formula; space group; system; functional; cell volume per atom [Å³/atom]; experiment
MoRe2O9; #123; -; DFT-PBEsol; 13.4; -
CdTe2; #205; -; DFT-PBEsol; 30.1; -
vanadium dioxide(R); -; -2.4% uniaxial strain parallel to [001]; MACE-MPA-0 (machine-learned potential); 10.3; unstrained VO2 (P42/mnm): volume = 9.77 Å³/atom (diffraction)
Ba3SrMo4O16; #1; -0.75% (010) biaxial strain; DFT-r2SCAN; 16.1; -